Crystal	Space group	Case	Method	Remark	Result	observed
m-ZrO2	-	-	rigid-ion Morse (force field)	-	mean atomic volume 11.8 Å^3/atom	volume = 11.74 Å³/atom (diffraction)
Pb2SO	-	two-dimensional crystal	WC	doubtful: it includes the strain energy of another functional's geometry	alloy formation energy referenced to the corresponding PbO and PbS sheets 276.0 meV per atom	-
orthorhombic Sn2Ni3Cu(001) surface	Immm	12.8 Å slab	DFT (PBEsol)	-	DOS within ~0.2 eV of EF 0.773 states/eV per atom	-
HfSiC2	-	(11-20) thin film, approximately 10 Å thick, indexed in the ordered unit cell, with Ti on the outermost Hf sites	DFT (PBEsol)	-	average nearest-neighbor distance 1.917 angstrom; separation of the outermost nuclei along the surface normal 8.270 angstrom; dNN between a substituted site and the rest of the film 1.960 angstrom	-
tetragonal CrTiN2	P4/mmm	-	DFT (PBEsol)	-	cell parameter a 2.940 angstrom; c 4.133 angstrom; density 5.943 g/cm3; average nearest-neighbor distance 2.067 angstrom; minimum atomic pair distance r_min 2.067 angstrom	-
rhombohedral ZrGe5N8	R-3m	point defect Zr_Ge^0 (4-fold site), 28 atoms per supercell, pure elements as reference	DFT-LDA	-	E_form -2.91 eV	-
rhombohedral ordered Sn0.25Si0.75C	R3m	-	DFT (PBE)	-	calculated maximum gap around the Fermi energy 0.568 eV; calculated gap between the highest occupied and lowest unoccupied levels 0.568 eV	-
hexagonal Si3As3N	P63/m	-	DFT (PBEsol)	-	second-order elastic constant C33 114.6 GPa; second-order elastic constant C44 35.45 GPa; VRH Poisson's ratio 0.304; vL (polycrystal) 5.488 km s⁻¹; transverse elastic wave velocity in the polycrystal 2.910 km s⁻¹; ΘD (elastic) 356.0 K	-